We ran SCAN on Al (aluminum) (Fm-3m, #225) and found that its average DOS within approximately ±0.4 eV of the Fermi level is 0.396 states/eV per atom, its free-carrier plasma energy averaged over all directions is 12.54 eV and its orientation-averaged ρλ product is 5.031 10⁻¹⁶ Ω m². As measured, it has a plasma energy of 14.9 eV and a product of resistivity and mean free path of 7.6 10⁻¹⁶ Ω m² (single crystal, by Fuchs' model, residual resistivity against thickness).
When neutral V_Zr in InZrMgC (P-6m2, #187) (32-atom host supercell) is calculated with DFT-r2SCAN, the average DOS within approximately ±0.4 eV of the Fermi level is 0.374 states/eV per atom.